Calculated properties

trigonal Hg₅Pb₃S₇Se (P3m1, #156) by PBEsol -> average volume per atom 28.9 A^3/atom
orthorhombic Ir₃Co₃Cr₂ (Fmmm, #69) by r2SCAN (remark: doubtful) -> density of electronic states g(E) within roughly 0.2 eV on either side of the Fermi level 0.775 states/eV per atom, spin polarisation near the Fermi level -50.08 %, maximum spin magnetic moment on a single atom 2.878 μB
rutile RuO₂ by OFR2 -> average volume per atom 10.4 A^3/atom [experiment: volume = 10.45 Å³/atom (diffraction)]
hexagonal Zn₂PtGe (P6₃/mmc, #194) by MACE-MPA-0 (machine-learned potential) -> elastic stiffness c44 26.73 GPa, VRH Poisson's ratio 0.406, isotropic aggregate V_P 3.821 km/s, transverse acoustic velocity v_T in polycrystalline form 1.523 km/s, Debye temperature from elastic constants 202.7 K
rhombohedral CuO (R3m, #160) by r2SCAN -> average volume per atom 11.2 A^3/atom [experiment: CuO (C2/c): volume = 10.13 Å³/atom (diffraction)]
tetragonal BiLiO₂ (P4/nmm, #129) by HSE06+D3 -> average volume per atom 13.8 A^3/atom [experiment: BiLiO2 (Ibam): volume = 14.51 Å³/atom (diffraction)]
tetragonal Ba₅As₂OTe (P4/mmm, #123) by PBEsol (remark: doubtful: two programs disagree under PBEsol) -> softest optical mode frequency at q = 0 (negative if unstable) -50.40 cm-1
tetragonal Al₂InAg₃Se₆ (I4̄, #82) by r2SCAN -> orientationally averaged effective hole mass (harmonic average) 0.429 m₀
hexagonal Sn₃Ag₂Ba (P6/mmm, #191) by HSE06 -> softest optical mode frequency at q = 0 (negative if unstable) 46.44 cm-1
orthorhombic AlCoRuTa (Pmmm, #47) by BEEF-vdW -> density of electronic states g(E) within roughly 0.2 eV on either side of the Fermi level 0.569 states/eV per atom, mean carrier speed at the Fermi energy 3.351 10⁵ m/s, spin polarisation near the Fermi level 46.72 %, maximum spin magnetic moment on a single atom 0.699 μB, magnetocrystalline anisotropy energy (MAE, easy axis positive) 0.084 meV atom⁻¹, K_MCA (> 0 for an easy axis) 0.988 MJ/m³
NbSn2Te3SSe2 (Cm) by MACE-MPA-0 (machine-learned potential) (remark: doubtful: it includes the strain energy of another functional's geometry) -> ΔE_f -0.36 eV/atom
cubic Fe₃O₄, under uniaxial strain of +1% in the [110] direction by PBEsol -> average volume per atom 10.1 A^3/atom [experiment: unstrained Fe3O4 (Fd-3m): volume = 10.56 Å³/atom (diffraction)]